Computed values

PBE+U run on La3Cr5SiO14 [#143] finished: magnetization M = 0.65 Bohr magnetons per atom
MACE-MPA-0 (machine-learned potential) run on InGaAlN3 [P3m1], +1.2% uniaxial strain along [0001] finished: total energy per atom referenced to zero strain = 1.817 meV per atom, σ (uniaxial, tension positive) = 3.805 GPa
DFT-PBE run on VTaO4 [P-4m2], on the lattice of ScTaO4 finished: mean NN distance = 2.003 angstrom, mean bond length between the V site and its 4 nearest neighbours = 2.029 angstrom
DFT-r2SCAN run on In6TeO12 [#148] finished: calculated Eg (direct) = 1.785 eV
HSEsol run on ordered MoS1.5Se0.5 [#156], ε_[1-100] = -3%, uniaxial finished: calculated VBM–CBM gap = 1.23 eV; vs experimental value: MoS1.5Se0.5 (alloy, P63/mmc): optical gap 1.79 eV (1 layer, photoluminescence)
DFT-PBE run on SnZnPF [#123] (remark: without LO-TO splitting) finished: highest Γ-point phonon frequency = 349 cm^-1
DFT-PBE run on Nb, pressure: 6 GPa finished: electronic density of states near the Fermi level (within about 0.2 eV) = 1.417 states/eV per atom, mean magnitude of the group velocity on the Fermi surface = 5.945 10⁵ m/s
PET-OMat-S (machine-learned potential) run on LaIrSi3 [I4mm], -3% biaxial strain in the (001) plane, other dimensions held finished: lowest zone-center optical phonon frequency (negative if imaginary) = 123.6 cm^-1
GFN1-xTB (tight binding) run on ordered Si0.5Sn0.5 [#51] finished: average volume per atom = 26.9 Å^3/atom
DFT-PBEsol run on InGaTe2 [I4/mcm], +0.8% uniaxial strain along [001] (remark: without LO-TO splitting) finished: highest Γ-point phonon frequency = 218 cm^-1
DFT-PBE run on Sr2NCl [#166], -4.5% biaxial strain in (0001), no Poisson relaxation finished: calculated VBM–CBM gap = 1.79 eV
DFT (LDA) run on TiWCo6 [#123], under biaxial strain of +0.75% in the (001) plane finished: calculated VBM–CBM gap = 0.00 eV